Calculations on F10 Fe3 Ni2 (C2/m, no. 12) with r²SCAN+U yield an atomic volume of 11.7 Å3/atom.
In the lab, V3Ge (Pm-3n) shows a formation enthalpy of -141.2 kJ/mol, or -0.3659 eV/atom (cubic, 298 K). Calculations on A15 V3Ge with PBE yield a formation energy per atom of -0.34 eV/atom.
Calculations on Se1 Te1 W1 (Pm, no. 6) (start: r²SCAN) with G0W0@r²SCAN yield a smallest direct energy gap from single-shot GW with r²SCAN orbitals and eigenvalues of 1.62 eV and a G₀W₀/r²SCAN gap difference Eg(direct) − Eg(fundamental) of 0.29 eV.
With r2SCAN, we obtain for Be2 Ca1 N2 (P-3m1, no. 164) a G of 147 GPa and an E of 339 GPa.
Calculations on Cu1 Li1 Mn3 Se4 (Pccm, no. 49) with r2SCAN yield a formation energy per atom of -0.85 eV/atom.
Calculations on Ga1 Ge2 Rb1 S6 (P1, no. 1) with r²SCAN+rVV10 yield a calculated Eg of 3.01 eV.
Calculations on Br1 Cr2 S2 (Pnma, no. 62) with r2SCAN yield an atomic volume of 20.1 Å3/atom.
Calculations on Br2 K3 Te1 (P-62m, no. 189) with PBE yield an atomic volume of 40.7 Å3/atom.
With PBE, we obtain for TbH3 (Fm-3m) an atomic volume of 8.8 Å3/atom.
With PBE, we obtain for Al1 K2 Li1 Sb2 (Ibam, no. 72) a mass per unit volume of 3.22 g/cm³, a formation energy with respect to competing phases of -68 meV per atom and a crystal binding energy relative to isolated atoms of 2.56 eV/atom.
With PBE, we obtain for Cl5 Cs1 Tl4 (Cmmm, no. 65) an atomic volume of 34.3 Å3/atom.
With PBE, we obtain for B3 Ce1 Ta2 (Cmcm, no. 63) an atomic volume of 13.9 Å3/atom.
Calculations on Mg3 Sr5 (I4/mcm, no. 140) with the learned potential PET-MAD, at its own relaxed structure and not DFT's yield a MLIP equilibrium volume V0 of 43.71 Å3/atom, a ΔEf (MLIP-only relaxation) of -0.011 eV/atom and a ΔE_hull from MLFF-only structural relaxation of 60 meV per atom.
In the lab, BiVO4 (pucherite, Pbcn) shows a density of 6.57 g/cm³. With PBE, we obtain for bismuth vanadium tetraoxide (Cc, no. 9) a mass per unit volume of 5.22 g/cm³, a formation energy with respect to competing phases of 56 meV per atom and a crystal binding energy relative to isolated atoms of 5.32 eV/atom.
With GW (G0W0@r²SCAN), we obtain for CaAl2Se4 (I-4) (start: r²SCAN) a calculated Eg of 4.71 eV.
With r2SCAN, we obtain for iron dioxide (R3, no. 146) a magnetization M of 0.00 μB/atom.
With r²SCAN+rVV10, we obtain for C7 Ho3 Li5 N14 (C2/m, no. 12) (remark: 4f moments left out) a magnetization M of 0.00 μB/atom.
Calculations on YCI (C2/m) with PBEsol yield a mass per unit volume of 5.21 g/cm³ and an electronic density of states at the Fermi level N(EF) of 0.29 per eV per atom.
Experimentally, BeI2 (Ibam) has a volume of 34.29 Å³/atom (diffraction). With r²SCAN+rVV10, we obtain for beryllium diiodide (I-42d, no. 122) (nonmagnetic calculation) an atomic volume of 32.0 Å3/atom.
Calculations on Co1 F6 Sn1 (R-3, no. 148) with PBE yield a magnetization M of 0.00 μB/atom.
With r²SCAN+U, we obtain for aluminium orthovanadate (I-4, no. 82) a mass per unit volume of 1.94 g/cm³ and a formation energy with respect to competing phases of 39 meV per atom.
Experimentally, SrWO4 (tetragonal, I41/a) has a density of 6.372 g/cm³ (X-ray). With HSE06, we obtain for strontium tungsten oxide (I-42m, no. 121) a calculated Eg (direct) of 6.25 eV, a mass per unit volume of 5.62 g/cm³ and a formation energy with respect to competing phases of 95 meV per atom.
Calculations on Al3 N1 O6 S1 (R3m, no. 160) with r2SCAN yield a bulk elastic modulus of 192 GPa.
Calculations on Te12 Th7 (P-6, no. 174) with r²SCAN+rVV10 yield an atomic volume of 31.1 Å3/atom.
With r2SCAN, we obtain for Au2 Lu1 Th1 (Amm2, no. 38) a magnetization M of 0.00 μB/atom.
Calculations on B2 C3 Cr2 V3 (Cmmm, no. 65) with r2SCAN yield a G of 226 GPa and an E of 546 GPa.
With HSE06, we obtain for PbBrF (P4/nmm) a calculated Eg (direct) of 3.56 eV.
Calculations on Th3InN (Pm-3m) with r2SCAN yield an atomic volume of 25.1 Å3/atom.
With HSE06, we obtain for Be1 Li2 S4 Si1 (I-4, no. 82) a calculated Eg of 4.23 eV.
In experiments on TeO2 (P41212), the optical gap is 3.5 eV. Calculations on γ-tellurium(IV) oxide (P2_12_12_1, no. 19) with DD-RSH-CAM with spin-orbit coupling yield a calculated Eg of 5.16 eV.
Calculations on F5 Sn1 Tl3 (Cmcm, no. 63) with r2SCAN yield a magnetization M of 0.00 μB/atom.
With r2SCAN, we obtain for Lu3 Pt4 (R-3, no. 148) a formation energy per atom of -1.32 eV/atom.